Calculated properties

With r2SCAN+rVV10, we obtain for rutile SnO2 a bulk modulus of 213 GPa. Measurements on it find a bulk modulus of 218 GPa (rutile, K' fixed at 7).
With vdW-DF2, we obtain for UAs2 (P4/nmm) a lattice constant a of 4.141 Å and a lattice constant c of 8.628 Å. When it is measured, a = 3.954, c = 8.116 Å (Cu2Sb type (C38), X-ray powder diffraction).
With PBE+D3, we obtain for helvite (Be3Mn4Si3O12S) (remark: D3 may have made this false; in its own antiferromagnetic order) a net magnetic moment of 0.00 μB/atom.
With vdW-DF3-opt2, we obtain for cubic PrAs (Fm-3m) a lattice constant a of 6.041 Å. Experimentally, PrAs (Fm-3m) has a = 6 Å (NaCl type (B1)).
Calculations on monoclinic K2CuIn3Se6 (C2/c) with optB88-vdW yield a volume of 29.7 Å³/atom. Measurements on K2CuIn3Se6 (C2/c) find a volume of 28.88 Å³/atom (293 K, diffraction).
With revPBE, we obtain for rhombohedral ScCl3 (R-3) (remark: it relaxed far from the starting structure) a formation energy of -2.10 eV/atom. In the lab, it shows a formation enthalpy of -922 kJ/mol, or -2.39 eV/atom (298 K).
With r2SCAN0, we obtain for BaEr2CuO5 (Pnma) a volume of 13.1 Å³/atom. As measured, it has a volume of 13.53 Å³/atom (diffraction).
Calculations on hexagonal YAuGe (P63mc) with HSEsol yield a formation energy of -0.96 eV/atom.